When ordered Ti0.75Zr0.25O2 (I-42m, No. 121) (constrained to the Hf3ZrO8 lattice) is calculated with DFT (PBEsol), the theoretical energy gap is 2.1 eV.
We ran GW (G₀W₀@LDA) on cubic perovskite lead metastannate (Pm-3m, No. 221) and found that its theoretical energy gap is 2.4 eV. In experiments on PbSnO3 (Fd-3m), the band gap is 2.8 eV (powder, UV-vis diffuse reflectance).
We ran HSE03 on Li2CoRhO4 (C2/m, No. 12) and found that its theoretical energy gap is 2.9 eV.
We ran HSE06@PBE on SrSnS3 (R3m, No. 160) (at 1.5 GPa) and found that its theoretical energy gap is 0.7 eV.
We ran DFT (PBE) on SrAl2ZrO6 (P4/mmm, No. 123) and found that its theoretical energy gap is 1.8 eV.
We ran DFT (PBEsol) on MnCoPdNi (Pmmm, No. 47) (ε_biax = -0.5% in the (001) plane) and found that its theoretical energy gap is 0.0 eV.
When WRh (P4/mmm, No. 123) is calculated with PBE+SOC, the theoretical energy gap is 0.0 eV. Measurements on WRh (phase not stated) find a band gap of 0 eV (a metal, no gap).
We ran DFT (PBE) on rorisite (CaFCl) (P4/nmm) and found that its theoretical energy gap is 5.7 eV.
We ran HSE06@PBE on ordered GaTe0.5Se0.5 (P3m1, No. 156) (at 2 GPa) and found that its theoretical energy gap is 0.8 eV. As measured, GaTe0.5Se0.5 (alloy, monoclinic, C2/m) has a band gap of 1.8 eV (nanostructure, photoluminescence).
When ordered Ge1.5Si1.5N4 (Cc, No. 9) (-1.5% biaxial (100) strain at constant perpendicular cell length) is calculated with HSE06@PBE, the theoretical energy gap is 5.2 eV.
When K2AgSbBr6 (Fm-3m, No. 225) (at 2 GPa) is calculated with HSE06@PBE, the theoretical energy gap is 1.4 eV.
When ilmenite-type zinc tin trioxide (R-3, No. 148) (ε_biax = +1% in the (0001) plane) is calculated with HSE06 hybrid DFT, the theoretical energy gap is 3.1 eV. In the lab, unstrained ZnSnO3 (R-3) shows a band gap of 3.7 eV (powder, optical absorption).
When defect chalcopyrite cadmium selenogallate (I-4, No. 82) is calculated with revTPSS, the theoretical energy gap is 1.5 eV. In experiments on CdGa2Se4 (I-4), the band gap is 2.43 eV (defect chalcopyrite, 298 K).
We ran r2SCAN meta-GGA on HgZn3S3Te (Cm, No. 8) (-0.75% [001] uniaxial strain) and found that its theoretical energy gap is 0.5 eV.
We ran HSE06@PBE on Sr2Cl2BrI (R3m, No. 160) (+3.6% biaxial (0001) strain at constant perpendicular cell length) and found that its theoretical energy gap is 5.0 eV.
When Tl2ClI (Amm2) (-2.4% biaxial strain in the (001) plane) is calculated with HSE06@PBE, the theoretical energy gap is 2.0 eV.
We ran DFT-LDA on In3GaSe2S2 (P3m1, No. 156) (ε_biax = -1.5% in the (0001) plane) and found that its theoretical energy gap is 0.5 eV.
We ran HSEsol on PbGeCO (P3m1) (on the lattice of PbSnCO) and found that its theoretical energy gap is 0.7 eV.
When PbSnI4 (R-3m, No. 166) (ε_biax = +1% in the (0001) plane) is calculated with DFT-LDA, the theoretical energy gap is 1.8 eV.
When KZrPBr2 (P-6m2, No. 187) is calculated with HSEsol, the theoretical energy gap is 0.8 eV.
We ran HSE06 hybrid DFT on TaVNb2O10 (Cm) (at 10 GPa) and found that its theoretical energy gap is 2.8 eV.
We ran DFT (PBE) on TiVMoN3 (P3m1, No. 156) (at 1.5 GPa) and found that its theoretical energy gap is 0.0 eV.
When Pb2HfTiO6 (Pmm2, No. 25) (+1.6% biaxial (001) strain at constant perpendicular cell length) is calculated with DFT (PBE), the theoretical energy gap is 2.3 eV.
We ran HSE06@PBE on InAlO3 (R-3c, No. 167) and found that its theoretical energy gap is 3.7 eV.
We ran revPBE on LaLuO3 (P3m1) and found that its theoretical energy gap is 4.2 eV. Experimentally, LaLuO3 (Pnma) has an optical gap of 5.6 eV (at an unstated temperature, on a single crystal).
When Au2Ag3In3 (Pmm2) (-3% uniaxial strain along [100]) is calculated with vdW-DF-cx, the theoretical energy gap is 0.0 eV.
We ran revPBE on Na2LiNbO4 (P-6m2, No. 187) and found that its theoretical energy gap is 0.0 eV.
We ran DFT (PBE) on BaSrZr2O6 (P4/mmm, No. 123) (ε_biax = -1.6% in the (110) plane) and found that its theoretical energy gap is 3.1 eV.
We ran DFT (PBEsol) on Mg2Ni3Ga (R-3m, No. 166) (+1.5% [1-100] uniaxial strain) and found that its theoretical energy gap is 0.0 eV.
When TiMoCN (P3m1, No. 156) is calculated with DFT (PBE), the theoretical energy gap is 0.0 eV.
When Li2TaNbO6 (R3, No. 146) (-3% [0001] uniaxial strain) is calculated with DFT (PBEsol), the theoretical energy gap is 3.5 eV.
When Li2GeWO6 (R-3, No. 148) (+3.6% biaxial (10-10) strain at constant perpendicular cell length) is calculated with r2SCAN meta-GGA, the theoretical energy gap is 2.6 eV.